r2SCAN run on GeSi5C6 in No. 156 finished: calculated min. direct gap = 3.537 eV
HSE06@PBE run on Ga4B3P7 in No. 8, +3% uniaxial strain along [001] finished: calculated min. direct gap = 1.439 eV
GLLB-SC run on SiPCl in No. 1, +0.8% uniaxial strain along [001] finished: calculated min. direct gap = 1.782 eV
HSE06@PBE run on GaAl5As6 in No. 156 finished: calculated min. direct gap = 1.904 eV
PBE0 run on wurtzite HgS in P63mc finished: calculated min. direct gap = 1.091 eV; vs observed: HgS (P3121): band gap = 2.0 eV (red form)
HSE06 run on Zr3GeO8 in P2/m finished: calculated min. direct gap = 3.882 eV
HSEsol run on HfZrTi2O8 in No. 115, -2.4% biaxial strain in the (110) plane finished: calculated min. direct gap = 3.736 eV
HSE06@PBE run on Ge3Sn3N8 in No. 146 finished: calculated min. direct gap = 1.438 eV
HSE06@PBE run on In3Br2I in No. 187 finished: calculated min. direct gap = 1.241 eV
HSE06 run on CuNbO3 in No. 167, +2% biaxial strain in the (0001) plane finished: calculated min. direct gap = 1.410 eV; vs observed: unstrained CuNbO3 (C2/m): smallest direct gap = 2.09 eV (powder, diffuse reflectance)
PBEsol run on anti-CdCl2-type Cs2O, -0.75% biaxial strain in the (0001) plane finished: calculated min. direct gap = 1.504 eV; vs observed: unstrained Cs2O (R-3m): smallest direct gap = 2.2 eV (powder, 4.2 K, optical absorption)
LDA run on Ba2SnTiO6 in No. 123, +4.5% shear strain between [100] and [001] finished: calculated min. direct gap = 2.485 eV